{"formula": "tetragonal Bi2OY3", "sg": "No. 129", "xc": "r²SCAN", "K_0 [GPa]": 74}
{"formula": "monoclinic MoN6Zr5", "sg": "No. 12", "xc": "r²SCAN", "K_0 [GPa]": 270}
{"formula": "AgCu3I4", "sg": "R3m", "xc": "r²SCAN", "K_0 [GPa]": 39}
{"formula": "tetragonal MgPd7Si2", "sg": "No. 139", "xc": "r²SCAN", "K_0 [GPa]": 161}
{"formula": "hexagonal C3NbW2", "sg": "No. 189", "xc": "r²SCAN", "K_0 [GPa]": 357}
{"formula": "monoclinic N5Nb3Ta", "sg": "No. 8", "xc": "PBEsol", "K_0 [GPa]": 298}
{"formula": "trigonal bismuth tellurium iodide", "sg": "No. 156", "xc": "r2SCAN+D4", "K_0 [GPa]": 18, "measured": "bulk modulus = 20.5 GPa (third-order Birch-Murnaghan fit)"}
{"formula": "trigonal ClGaTe3Ti", "sg": "No. 164", "xc": "r2SCAN+D4", "K_0 [GPa]": 22}
{"formula": "ScReN3", "sg": "Cmcm", "xc": "r²SCAN", "K_0 [GPa]": 272}
{"formula": "orthorhombic AgFO2Ti", "sg": "No. 46", "xc": "r²SCAN", "K_0 [GPa]": 139}
{"formula": "Ba2PdGeO6", "sg": "Fm-3m", "xc": "r2SCAN+rVV10", "K_0 [GPa]": 161}
{"formula": "hexagonal BHf5Si3", "sg": "No. 193", "xc": "r²SCAN", "K_0 [GPa]": 156}
{"formula": "triclinic As15Au8Ge", "sg": "No. 1", "xc": "r²SCAN", "K_0 [GPa]": 50}
{"formula": "RbGaSe3", "sg": "R-3", "xc": "r2SCAN+rVV10", "K_0 [GPa]": 13}
{"formula": "tetragonal OS4Zn5", "sg": "No. 82", "xc": "r²SCAN", "K_0 [GPa]": 87}
{"formula": "rhombohedral Ni2O6PbSn", "sg": "No. 146", "xc": "r2SCAN+U", "K_0 [GPa]": 172}
{"formula": "trigonal BCPSi", "sg": "No. 156", "xc": "r2SCAN+rVV10", "K_0 [GPa]": 193}
{"formula": "hexagonal O4RbSc19Zr4", "sg": "No. 187", "xc": "r²SCAN", "K_0 [GPa]": 74}
{"formula": "GeP2S6", "sg": "R3", "xc": "r2SCAN+rVV10", "K_0 [GPa]": 28}
{"formula": "tetragonal InLa2Pt2", "sg": "No. 127", "xc": "r2SCAN+rVV10", "K_0 [GPa]": 92}
{"formula": "NiMnGe2O6", "sg": "R-3", "xc": "r2SCAN+U", "K_0 [GPa]": 199}
{"formula": "monoclinic HfIrLaO6Sr", "sg": "No. 7", "xc": "r²SCAN", "K_0 [GPa]": 188}
{"formula": "hexagonal CuN2Re", "sg": "No. 187", "xc": "r²SCAN", "K_0 [GPa]": 273}
{"formula": "kappa-carbide AlCCo3", "xc": "r²SCAN", "K_0 [GPa]": 224}